Mg2Ag5Al (space group P4/mmm) was studied in DFT-LDA, where its mass density equals 7.89 g/cm³, its E_hull (compound itself excluded from the hull) equals 2 meV/atom and its DOS at the Fermi level equals 0.27 per eV per atom.

ordered Sn₀.₅Ge₀.₅Te (space group Pm) was studied in r2SCANh, where its net spin moment equals 0.00 μB per atom.

Within r2SCAN meta-GGA, CaLa₂Bi₂ (space group P4/mbm) is found to have a net spin moment of 0.00 μB per atom.

the HoPd₂In₇(116) surface (space group I4/mmm) was studied in r2SCAN meta-GGA (remark: on (116), next to Ho and In), where its E_ads(dissociated H₂S, adjacent fragments, r2SCAN) equals -0.93 eV.

Within HSEsol, Rb₂₄BaCd₇I₄₀ (space group I4̄m2) is found to have a formation enthalpy of -1.35 eV atom⁻¹.

Within r2SCAN+U, VMo2O6 (space group Pmn21) is found to have a calculated band gap of 0.00 eV.

The (14-50) surface of CsBiF6 (space group R-3) was studied in r2SCAN meta-GGA, where its surface energy γ equals 0.12 J/m².

Experimentally, GaN (F-43m) has a band gap of 3.3 eV (zincblende, 0 K). zinc-blende GaN (space group F-43m) was studied in HSE06 hybrid DFT, where its calculated band gap equals 2.97 eV.

Within r2SCAN meta-GGA, cubic antiperovskite manganese copper nitride is found to have a minimum site-exchange energy of two unlike atoms of 1.10 eV.

ordered Ta₀.₀₆₂₅Nb₀.₉₃₇₅B (space group Cmm2) was studied in r2SCAN meta-GGA, where its formation enthalpy equals -0.85 eV atom⁻¹.

Interstitial B in In3AlN4 (space group Cm) was studied in r2SCAN meta-GGA, where its lattice volume expansion due to a single boron interstitial equals 19.2 Å³ and its total magnetic moment of the cell with one extra B atom relative to the pristine cell equals 0.00 μ_B.

Within r2SCAN+rVV10, Ag₂HgGeTe₂S₂ (space group Pmn2₁) is found to have a B_0 of 51 GPa.

Gd₂OS₂ (space group Pnma) was studied in r2SCAN meta-GGA, where its shear elastic modulus equals 37 GPa and its tensile modulus equals 95 GPa.

Within r2SCAN meta-GGA, double perovskite Ba₂MgMoO₆ is found to have a self-trapped electron level depth of 1.10 eV and an E_ST (electron) of 0.27 eV.

Within a hybrid's calculation of manganese's light (HSE06 ΔSCF on r2SCAN+U's structure, scaled to measurement), Mg₂ZnO₃ (space group P3̄m1) (ion: Mn2+, site: Mg) is found to have a Mn²⁺ emission energy of 1.69 eV.

Ti6N (space group P-31m) was studied in the RPA on formation and cohesion (on r2SCAN's orbitals), where its cohesive energy in the random-phase approximation equals 5.17 eV atom⁻¹.